DFT results

ZrTeSe in No. 164; r2SCAN+rVV10; theoretical band-gap energy: 0.00 eV
Cs2TeSeS in No. 9, start: r²SCAN; GW (G0W0@r2SCAN); theoretical band-gap energy: 2.40 eV
fluorite-type MgF2 in Fm-3m; hybrid DFT (HSE06); theoretical band-gap energy: 8.65 eV; vs experiment: MgF2 (P42/mnm): band gap 12.4 eV (reflectance)
intermetallic CsAuHg in No. 187; optB86b-vdW; theoretical band-gap energy: 0.00 eV
yttrium chromium oxide Y2CrO6 in No. 15; hybrid DFT (HSE06); theoretical band-gap energy: 3.14 eV
Cs4K2Pd3C6 in P31m; hybrid DFT (HSE06); theoretical band-gap energy: 2.50 eV
rubidium lithium bismuth fluoride Rb2LiBiF6 in No. 123; hybrid DFT (HSE06); theoretical band-gap energy: 4.98 eV
sodium scandium titanium oxide NaScTi2O6 in No. 31; hybrid DFT (HSE06); theoretical band-gap energy: 4.20 eV
Sr2Ba2As2O in No. 139; hybrid DFT (HSE06); theoretical band-gap energy: 1.21 eV
magnesium manganese iodide MgMnI6 in No. 146; hybrid DFT (HSE06); theoretical band-gap energy: 0.41 eV
CsAsO2 in No. 15; hybrid DFT (HSE06); theoretical band-gap energy: 3.91 eV
BaN6 in No. 12; hybrid DFT (HSE06); theoretical band-gap energy: 4.95 eV
RbBrF2 in No. 166; hybrid DFT (HSE06); theoretical band-gap energy: 4.66 eV
rocksalt CaTe; G0W0 with spin-orbit coupling; theoretical band-gap energy: 2.91 eV; vs experiment: optical gap 4.1 eV
HgIF in No. 36; hybrid DFT (HSE06); theoretical band-gap energy: 2.93 eV
Cs2GaReO6 in P-1; DFT (r2SCAN); theoretical band-gap energy: 2.92 eV
cesium niobium tungsten oxide CsNbWO6 in No. 46; DD-r2SCANH with spin-orbit coupling; theoretical band-gap energy: 4.94 eV; vs experiment: CsNbWO6 (alloy, Fd-3m): band gap 3.5 eV (diffuse reflectance)
TaSiAs in P4/nmm; r2SCAN+rVV10; theoretical band-gap energy: 0.00 eV
ordered Rb0.25K0.25Na0.5Te in No. 187; hybrid DFT (HSE06); theoretical band-gap energy: 0.82 eV
potassium scandium vanadium oxide K3Sc2V3O12 in No. 15; hybrid DFT (HSE06); theoretical band-gap energy: 4.97 eV
FeTl2IF4 in No. 123; hybrid DFT (HSE06); theoretical band-gap energy: 1.60 eV
lithium mercury phosphide Li4HgP2 in No. 71; r2SCAN+rVV10; theoretical band-gap energy: 0.82 eV
InSeCl in R3m; hybrid DFT (HSE06); theoretical band-gap energy: 2.46 eV
magnesium aluminum selenide MgAl2Se4 in No. 166; HSE06+D3; theoretical band-gap energy: 2.26 eV